First-principles data

r2SCAN+rVV10 predicts that orthorhombic CaAl2Se4 in Ama2 has a volume per atom of 25.0 A^3/atom.
r2SCAN predicts that cubic Li4Pd3O8 in P4_332 (spin-paired calculation) has a volume per atom of 9.8 A^3/atom.
PBE predicts that LuTl3 in Pm-3m has a volume per atom of 26.9 A^3/atom. Measurements on LuTl3 (Pm-3m) find a volume of 24.94 Å³/atom (diffraction).
r2SCAN predicts that TiCu4In in F-43m has a volume per atom of 13.8 A^3/atom.
r2SCAN predicts that tetragonal Co2Ge3Se8 in I-4 has a volume per atom of 24.8 A^3/atom.
r2SCAN gives Tc3Ni in P63/mmc a volume per atom of 13.2 A^3/atom.
r2SCAN+D4 predicts that AsCl3 in R-3 has a volume per atom of 31.1 A^3/atom.
r2SCAN+rVV10 predicts that tetragonal CsEu2Br4Cl in I4/mcm has a volume per atom of 32.0 A^3/atom.
r2SCAN predicts that hexagonal TaBeSi in P6_3/mmc has a volume per atom of 12.7 A^3/atom.
r2SCAN+rVV10 predicts that beta-LiAsSe2 has a volume per atom of 21.9 A^3/atom. Experimentally, it has a volume of 21.74 Å³/atom (100 K, diffraction).
r2SCAN predicts that monoclinic BaLaScO4 in P2_1 has a volume per atom of 15.7 A^3/atom.
r2SCAN+rVV10 gives trigonal HgAs2O6 in P-31m a volume per atom of 11.4 A^3/atom. When it is measured, the volume is 11.28 Å³/atom (293 K, diffraction).
r2SCAN+rVV10 gives tetragonal La2NCl3 in P4_2/mcm a volume per atom of 24.2 A^3/atom.
r2SCAN gives tetragonal KCrCoP2 in I-4m2 a volume per atom of 19.1 A^3/atom.
r2SCAN+rVV10 predicts that SbO2F in Pnnm has a volume per atom of 12.4 A^3/atom.
HSE06 gives trigonal Cs2PbF6 in P-3m1 a volume per atom of 20.8 A^3/atom.